Simulation summary

- CsCdSb (space group P4/nmm, #129): DFT (PBEsol) formation energy from the elements -0.4 eV per atom
- NbZrO4 (space group P-4m2): DFT (PBE) N(E) within ~0.2 eV of EF 0.652 states/eV per atom
- cubic perovskite potassium magnesium hydride, -0.75% biaxial strain in the (001) plane: DFT (PBEsol) energy difference ΔE with respect to the unstrained lattice 0.565 meV atom⁻¹, mean in-plane stress σ∥ (positive = tensile) -0.646 GPa
- Na2Li2OTe (space group R3m): DFT (PBEsol) cell volume per atom 19 A^3/atom
- CsSbP2O8 (space group P-3, #147), +0.8% uniaxial strain along [0001]: DFT (PBEsol) orientationally averaged effective hole mass (harmonic average) 2.360 m_0, energy difference ΔE with respect to the unstrained lattice 0.001 meV atom⁻¹, uniaxial stress (+ tensile, − compressive) 0.268 GPa
- AuBi4 (space group Ccce, #68), on the lattice of AuSn4: r2SCAN meta-GGA (remark: doubtful) N(E) within ~0.2 eV of EF 0.461 states/eV per atom
- Hf2Zr3N5 (space group R-3m), +3% biaxial strain in the (0001) plane: DFT (PBE) out-of-plane strain normal to (0001) -2.365 %
- CuAu-ordered GaAlN2 (space group P-4m2, #115): GW (G0W0@PBE) theoretical energy gap 4.3 eV
- hexagonal LaCl3 (space group P63/m), at 2 GPa: PBE0@PBE theoretical minimum direct band gap 7.492 eV [expt.: LaCl3 (P63/m) at ambient pressure: optical gap 6.53 eV (10 K, luminescence excitation spectrum)]
- In3Bi (space group Fm-3m, #225): DFT (PBE) cell volume per atom 30 A^3/atom
- Tl3AsSe3 (space group R3m): SevenNet-l3i5 (machine-learned potential) formation energy from the elements -0.3 eV per atom
- Si6GeC5 (space group P31m, #157), -3% uniaxial strain along [11-20]: DFT (PBE) electron effective mass 0.32 m_0
- La2ScAlO6 (space group P4/mmm, #123): WC electron effective mass 0.55 m_0
- HfWVC3 (space group P-3m1), at 15 GPa: DFT (PBE) lattice constant a 3.060 Å, unit-cell parameter c 15.01 Å, mass per unit volume 12.26 g/cm3, avg. NN distance rNN 2.143 Å
- Be3ZnO3S (space group Pm, #6): DFT (PBE) (remark: doubtful) orientationally averaged effective hole mass (harmonic average) 0.587 m_0
- ThCr2Si2-type LaPd2As2: SevenNet-0 (machine-learned potential) formation energy from the elements -0.9 eV per atom
- GeSn3Si2N8 (space group C2), -1.5% biaxial strain in the (001) plane: SevenNet-l3i5 (machine-learned potential) cell volume per atom 13 A^3/atom
- Sr2Ag5Zn5 (space group P6mm, #183): PET-OMat-S (machine-learned potential) bulk modulus B0 58 GPa
- Ruddlesden–Popper Sr3V2O7 (space group I4/mmm), -1% uniaxial strain along [001]: DFT (PBEsol) strain averaged over the two transverse directions 0.252 %
- In4PAsSb2 (space group P3m1, #156): rSCAN theoretical energy gap 0.0 eV
- Sr2AlBiO6 (space group Fm-3m, #225), on the lattice of Sr2AlTaO6: DFT (PBE) (remark: doubtful) static relative permittivity 23
- Hf2ZrSnO8 (space group Cmmm, #65): PET-OMat-S (machine-learned potential) cell volume per atom 13 A^3/atom
- InVTe4 (space group P21/m), no spin: DFT-LDA N(E) within ~0.4 eV of EF 0.769 states/eV per atom
- CsAsI4 (space group Cmmm, #65), on the lattice of CsScI4: r2SCAN meta-GGA avg. NN distance rNN 3.023 Å, average of the 6 shortest interatomic distances from the As site 2.907 Å